Calculated properties

CuZn2GaS4 (space group I-42m, No. 121), +0.75% uniaxial deformation along [001] by GGA-PBEsol => volume 19 Å³/atom; vs experimental value: unstrained CuZn2GaS4 (I-42m): volume 19.03 Å³/atom (299 K, diffraction)
InCu2AuSn2 (space group I4mm, No. 107) by GGA-PBE => volume 20 Å³/atom
Cd3SeTe2 (space group Cm, No. 8), +0.5% uniaxial deformation along [001] by MACE-MPA-0 (machine-learned potential) => volume 34 Å³/atom
RbPbI2Br (space group Pmmm, No. 47), input space group Pmmm, No. 47 by GGA-PBEsol => volume 43 Å³/atom
zinc-blende cadmium selenide, (111) in-plane biaxial strain of +1.5% by GGA-PBEsol => volume 29 Å³/atom; vs experimental value: unstrained CdSe (P63mc): volume 28.05 Å³/atom (diffraction)
BiSb3Se3Te3 (space group R3m), at 1.5 GPa by r2SCAN+D3(BJ) => volume 29 Å³/atom
Zr2Si3C4Ge (space group P3m1, No. 156) by rev-vdW-DF2 => volume 14 Å³/atom
iron arsenide (space group P63/mmc, No. 194), P63/mmc starting geometry by PET-OMat-S (machine-learned potential) => volume 14 Å³/atom; vs experimental value: FeAs (Pnma): volume 13.82 Å³/atom (diffraction)